Simulation summary

compound, symmetry, method, atomic volume [Å³ per atom], lab value
BaAuSb, I41md, r2SCAN meta-GGA, 31.3, BaAuSb (P63/mmc): volume = 30.23 Å³/atom (diffraction)